## SrMgAl4 (space group P6/mmm), -2% uniaxial strain along [11-20]
HSE06 results
cell volume per atom: 22.2 Å³/atom

## scheelite-type YVO4
optPBE-vdW results
cell volume per atom: 12.1 Å³/atom
observed: YVO4 (I41/amd): volume = 13.28 Å³/atom (diffraction)

## Sn5S2SeTe2 (space group C2/m)
r2SCAN+rVV10 results
cell volume per atom: 27.5 Å³/atom

## ordered KCl0.2I0.8 (space group Immm, no. 71)
r2SCAN results
cell volume per atom: 41.9 Å³/atom